Formula & Space group & System & Theory & Remark & Theoretical band gap [eV] & observed \\
\hline
Cu$_3$N & Pm-3m & - & PBE0 & - & 1.58 & band gap = 1.75 eV \\
chalcopyrite AgGaSe$_2$ & - & with r2SCAN cell and atomic positions & HSE06 with spin-orbit coupling & - & 1.34 & band gap = 1.83 eV \\
AgAlTe2 & I-42d & on the r2SCAN+rVV10 structure & r2SCANh & - & 2.26 & band gap = 2.27 eV (chalcopyrite, direct) \\
alpha-P$_4$S$_3$ & - & - & r2SCANh & - & 3.53 & - \\
TbN & Fm-3m & - & PBE0 & 4f levels left out & 1.42 & - \\
demicheleite-(I) (BiSI) & Pnma & - & LAK & - & 2.28 & band gap = 1.59 eV \\
InVO4 & Cmcm & on the r2SCAN structure & hybrid DFT (HSE06) & - & 4.70 & - \\
CdI2-type GeI2 & P-3m1 & - & SCAN & - & 2.18 & band gap = 2.59 eV (optical measurement) \\
3C-GaP & - & - & B3LYP & - & 2.58 & band gap = 2.26 eV (cubic, 300 K) \\
cubic vacancy-ordered double perovskite Rb$_2$TeI$_6$ & - & - & PBE+D3 & - & 1.11 & Rb2TeI6 (P4/mnc): optical gap = 1.43 eV (optical) \\
LaCuOTe & P4/nmm & on the r2SCAN structure & DD-r2SCANH with spin-orbit coupling & - & 2.12 & band gap = 2.4 eV (powder, optical measurement) \\
Na$_3$WO$_4$Cl & P4/nmm & with r2SCAN cell and atomic positions & an optimally tuned hybrid with spin-orbit coupling & - & 7.82 & - \\
AuI & P42/ncm & - & PBE0 & - & 4.16 & - \\
α-CsCl & - & r2SCAN+rVV10 optimized structure & DD-r2SCANH with spin-orbit coupling & - & 8.42 & band gap = 8.1 eV \\
1T-ZrSe$_2$ & - & r2SCAN+rVV10 optimized structure & hybrid DFT (HSE06) & - & 0.97 & optical gap = 1.2 eV (C6 (CdI2 type), 298 K) \\
Ba$_3$Ho$_2$P$_4$S$_{16}$ & Pbcn & with r2SCAN cell and atomic positions & PBE0 & 4f levels left out & 4.13 & - \\
RuSe$_2$ & Pa-3 & with r2SCAN cell and atomic positions & DD-r2SCANH with spin-orbit coupling & - & 0.85 & band gap = 0.9 eV \\
gamma-CuBr & F-43m & on the r2SCAN structure & hybrid DFT (HSE06) & - & 2.14 & band gap = 3.0 eV (approximate) \\
Pb$_4$Ga$_4$GeS$_{12}$ & P-42$_1$c & - & DFT-LDA & - & 2.03 & band gap = 2.35 eV (optical spectrum) \\
LiGaO$_2$ & Pna2$_1$ & with r2SCAN cell and atomic positions & HISS & - & 6.07 & optical gap = 5.6 eV (at an unstated temperature, on a sample made by ion exchange) \\
Nd$_2$Te$_3$ & Pnma & - & rVV10 & 4f levels left out & 0.00 & Nd2Te3 (phase not stated): band gap = 0.8 eV \\
K$_2$Au$_2$SnS$_4$ & P-1 & - & HSE06, corrected for spin-orbit coupling & it relaxed far from the starting structure & 3.05 & band gap = 2.75 eV (triclinic) \\
KCu$_4$AsS$_4$ & P2$_1$ & - & r2SCAN-L & - & 1.34 & - \\
CsSbS$_2$ & P2$_1$/c & - & PBE+D3 & - & 1.73 & - \\
orthorhombic perovskite LaGaO$_3$ & - & - & r2SCAN+D4 & - & 4.47 & band gap = 4.4 eV (orthorhombic perovskite) \\
RbBiGeS$_4$ & P2$_1$/c & - & AM05 & - & 1.85 & RbBiGeS4 (monoclinic): band gap = 2.23 eV \\
spinel CdCr$_2$S$_4$ & Fd-3m & - & r2SCAN0 & - & 3.02 & optical gap = 1.57 eV (spinel, optical measurements) \\
double perovskite Sr$_2$CaWO$_6$ & P2$_1$/c & with r2SCAN cell and atomic positions & PBE0 & - & 5.41 & band gap = 3.51 eV (double perovskite, powder, optical gap quoted from earlier work) \\
LiCaAlF6 & P-31c & - & B3LYP & - & 10.23 & band gap = 12.65 eV (Li2ZrF6 type) \\
B$_4$C & Cm & with r2SCAN cell and atomic positions & PBE0 & - & 4.51 & B4C (icosahedral, R-3m): band gap = 2.0 eV \\
Bi$_4$GeTe$_7$ & P-3m1 & r2SCAN+rVV10 optimized structure & G0W0@HSE06 & - & 1.02 & band gap = 0.17 eV (layered, alternating Bi2Te3 quintuple and GeBi2Te4 septuple layers, PbBi4Te7 type, single crystal, 23 K, ARPES) \\
B1 RbF & - & with r2SCAN cell and atomic positions & QSGW & - & 12.11 & band gap = 10.3 eV (rock salt, mostly low-temperature values) \\